Simulation summary

Task: estimate the HSE06 result for ZrO2 in C2/m.
Answer: theoretical E_g 6.1 eV
As measured, ZrO2 (P21/c) has a band gap of 5.5 eV.

Task: estimate the HSE06 result for the Ni-Cu-Al compound Ni3CuAl6 in P3m1.
Answer: B_0 134 GPa

Q: What does r2SCAN give for a (100)-oriented surface of K-Au-Sn compound KAu3Sn3 in Pmmn (7.0 Å film)?
A: The E_surf is 0.5 J/m^2.

Q: What does HSE06 give for a neutral Cu-site vacancy (5-fold site) in strontium magnesium copper arsenide (Sr2MgCu3As4) in P-4m2 (40-atom cell, from the pure elements) (remark: doubtful: it includes the strain energy of another functional's geometry)?
A: The E_form is 0.7 eV.

Task: estimate the PET-MAD-S 1.6 (machine-learned potential) result for yttrium scandium sulfide (Y4ScS4) in I4/m.
Answer: G_Hill 50.23 GPa, aggregate Young's modulus Y (VRH) 123.8 GPa, C11 158.2 GPa, C12 45.11 GPa, C13 19.64 GPa and C33 210.2 GPa

Task: estimate the LDA result for the La-Pd-Rh compound La2PdRh in Pm.
Answer: DOS near E_F (about ±0.4 eV) 0.609 states/eV per atom

Q: What does WC give for the (001) surface of VOF in P41212 (7.6 Å film) (remark: doubtful: it includes the strain energy of another functional's geometry)?
A: The E_surf is 1.3 J/m^2.

Task: estimate the ωB97X result for HgCdTl4Si2Te8 in P-42m (remark: doubtful: it includes the strain energy of another functional's geometry).
Answer: energy of mixing ΔE_mix (reference states: Tl2HgSiTe4 and Tl2CdSiTe4, both in space group I-42m) 0.024 meV atom⁻¹

Q: What does LDA give for substitutional Pb on the Ge site in germanium(II) fluoride in P212121 (1 in 8) (remark: doubtful: it includes the strain energy of another functional's geometry)?
A: The substitutional energy is -0.9 eV.

Q: What does r2SCAN give for In2Ni2Rh4BC in I4/mmm?
A: The heat of formation is -0.3 eV per atom.

Task: estimate the HISS+SOC result for SnPbSSe in P2/m.
Answer: theoretical HOMO-LUMO gap 0.131 eV

Task: estimate the r2SCAN result for the Fe-Pt compound FePt2 in P63/mmc.
Answer: magnetic moment per atom 1.4 μB/atom

Task: estimate the r2SCAN+D3(BJ)-ATM result for a neutral O-site vacancy in lutetium lanthanum oxide (LuLaO2) in R-3m (28-atom cell, from the pure elements).
Answer: E_form 6.8 eV

Q: What does HSE12s give for a (010)-oriented surface of NiPS in P21/c (5.5 Å film) (remark: doubtful)?
A: The theoretical lowest direct bandgap is 0.430 eV.

Task: estimate the OFR2 result for a (100) thin film of Pd-Au compound Pd8Au3 (about 8 Å thick ({510} on the underlying cubic axes)).
Answer: DOS near E_F (about ±0.2 eV) 1.501 states/eV per atom

Q: What does GAM give for substitutional Fe on the Ti site (6-fold site) in AlTi4N3 MAX phase (4.17% Fe) (remark: doubtful: the moment doesn't fit the electron count, so bands are partly filled on this k-mesh)?
A: The net spin magnetic moment per cell is 4.399 Bohr magnetons and the maximum site-projected spin moment is 3.384 Bohr magnetons.

Task: estimate the PBEsol result for TiNbRu2 in P4/mmm.
Answer: B_0 244 GPa

Q: What does HSE06 give for a neutral Sn antisite on the In site (site 2 of 4) in In-Sn-Bi compound In9Sn2Bi in P4/mmm (24-atom cell)?
A: The DOS near E_F (about ±0.4 eV) is 0.440 states/eV per atom.

Q: What does HISS give for a (010)-oriented surface of NbLuSr2O6 double perovskite (5.8 Å film)?
A: The EA is 1.4 eV.

Task: estimate the r2SCAN result for a (0001)-oriented surface of Mo-Pt-Ni compound MoPt3Ni3 in P63/m (8.6 Å film).
Answer: WF 5.3 eV

Task: estimate the r2SCAN result for substitutional Hg on the In site in indium gallium aluminum antimonide (InGaAl4Sb6) in Pm (1 in 4).
Answer: a-axis length 7.638 angstrom, cell parameter along the b axis 4.388 angstrom, c-axis lattice parameter 10.80 angstrom, average distance from the impurity site to the 4 nearest atoms 2.766 angstrom and change in cell volume per atom -0.232 %

Q: What does PBEsol give for a (110)-oriented surface of Y-Au-Zn compound Y2AuZn in Fm-3m (5.0 Å film)?
A: The DOS near E_F (about ±0.2 eV) is 1.064 states/eV per atom.

Task: estimate the r2SCAN+rVV10 result for substitutional Fe on the Ga site (site 3 of 8) in Ga8N3P3Sb2 in Cm (12.5% Fe).
Answer: DOS near E_F (about ±0.4 eV) 0.116 states/eV per atom, spin polarisation of the electronic states near the Fermi level -28.91 %, net spin magnetic moment per cell 3.776 Bohr magnetons and maximum site-projected spin moment 3.180 Bohr magnetons

Q: What does rev-vdW-DF2 give for substitutional Ge on the In site in hafnium zinc indium carbide (Hf4ZnInC2) in P-6m2 (1 in 4)?
A: The DOS near E_F (about ±0.4 eV) is 0.466 states/eV per atom.

Q: What does PBEsol give for substitutional Ge on the Ni site in zirconium nickel oxide (Zr3NiO) in Cmcm (1 in 6)?
A: The DOS near E_F (about ±0.4 eV) is 0.713 states/eV per atom.

Q: What does r2SCAN+rVV10 give for a neutral Mo vacancy (site 4 of 4) in Nb2Mo3 in P4/mmm (40-atom cell)?
A: The DOS near E_F (about ±0.4 eV) is 0.662 states/eV per atom.

Q: What does MS1 give for the (110) surface of Ti5Ru in P4/mmm (8.5 Å film)?
A: The theoretical E_g is 0.0 eV.

Task: estimate the PBEsol result for Sn2SiGe3 in I-4m2.
Answer: cell volume per atom 26 A^3/atom

Task: estimate the optPBE-vdW result for a neutral Co antisite on the Ni site in Ta-Co-Ni compound TaCo2Ni in P4/mmm (32-atom cell, from the pure elements) (remark: doubtful: it includes the strain energy of another functional's geometry).
Answer: E_form 0.1 eV

Q: What does PBEsol give for a (010)-oriented surface of cesium rubidium palladium selenide (CsRbPdSe2) in Imm2 (15.2 Å film)?
A: The theoretical E_g is 0.5 eV.

Q: What does PET-OMAD-S (machine-learned potential) give for a (001)-oriented surface of lithium cadmium borate in P-1 (16.5 Å film)?
A: The E_surf is 0.3 J/m^2.

Task: estimate the LDA result for As substituting for Ni in delta-Al3Ni2 in P-3m1 (1 in 18) (remark: doubtful: it includes the strain energy of another functional's geometry).
Answer: substitutional energy 2.3 eV